{"compound": "tetragonal Ca₃AuSn₂", "space_group": "P4/mmm", "method": "optB86b-vdW", "remark": "doubtful: it includes the strain energy of another functional's geometry", "formation energy [eV/atom]": -0.75}
{"compound": "tetragonal Cs₂MoOCl₅", "space_group": "I4mm", "method": "DFT (PBEsol)", "elastic constant C33 [GPa]": 18.74, "elastic constant C44 [GPa]": 7.29, "largest spin moment on one atom [μB]": 0.443, "Poisson's ratio (Hill average)": 0.272, "longitudinal speed of sound in a polycrystal [km/s]": 2.321, "transverse speed of sound in a polycrystal [km/s]": 1.298}
{"compound": "monoclinic HfNbSi₂O₇", "space_group": "C2", "method": "PBEsol+SOC", "calculated band gap [eV]": 0.00}
{"compound": "tetragonal dicobalt boride (Co₂B)", "space_group": "I4/mcm", "system": "+0.8% (001) biaxial strain", "lab value": "unstrained Co2B (I4/mcm): volume = 8.85 Å³/atom (diffraction)", "method": "MACE-MPA-0 (machine-learned potential)", "volume [Å³/atom]": 8.7}
{"compound": "orthorhombic BaAuZn₂Ga", "space_group": "Imm2", "method": "hybrid DFT (HSE06)", "density of states within about 0.2 eV of the Fermi level [states/eV per atom]": 0.405}
{"compound": "cubic ScZrGa₄", "space_group": "F4̄3m", "method": "DFT-LDA", "formation energy [eV/atom]": -0.56}
{"compound": "trigonal ordered Mg₀.₂₅Hg₀.₇₅Te", "space_group": "P3m1", "method": "BLYP", "volume [Å³/atom]": 38.6}
{"compound": "tetragonal TiSiC₂", "space_group": "P4̄m2", "system": "uniaxial strain ∥ [001]: +2%, transverse dimensions constant", "method": "hybrid DFT (HSE06)", "calculated smallest direct gap [eV]": 0.978}
{"compound": "hexagonal AgAuAl₂O₄", "space_group": "P6̄m2", "system": "+1% [0001] uniaxial strain", "method": "ωB97X", "calculated band gap [eV]": 6.35}
{"compound": "tetragonal Sr₂Au₂SSeF₂", "space_group": "P4mm", "method": "DFT (r2SCAN)", "remark": "without LO-TO splitting", "highest zone-center phonon frequency [cm-1]": 299}
{"compound": "rhombohedral CdSn₂As₂", "space_group": "R3̄m", "system": "+4.5% shear deformation between [112̄0] and [11̄00]", "method": "DFT-LDA", "remark": "without LO-TO splitting", "highest zone-center phonon frequency [cm-1]": 180}
{"compound": "Ag2Al2S3Se", "space_group": "C2", "method": "DFT (PBEsol)", "bulk modulus [GPa]": 70}